First-principles data

| compound | space group | case | experiment | method | cell volume per atom [Å3/atom] |
|---|---|---|---|---|---|
| Cd1 Li1 Na1 O2 | P3m1 | +1.5% biaxial strain parallel to (11-20) | - | PBEsol | 13 |
| Fr1 Lu1 Se2 | R-3m | +0.8% biaxial strain parallel to (10-10) | - | PBEsol | 31 |
| HfNiPtPd | Pmmm | - | - | SevenNet-l3i5 (machine-learned potential) | 15 |
| ScAgSn | Amm2 | - | ScAgSn (P-62m): volume 20.94 Å³/atom (293 K, diffraction) | r2SCAN | 21 |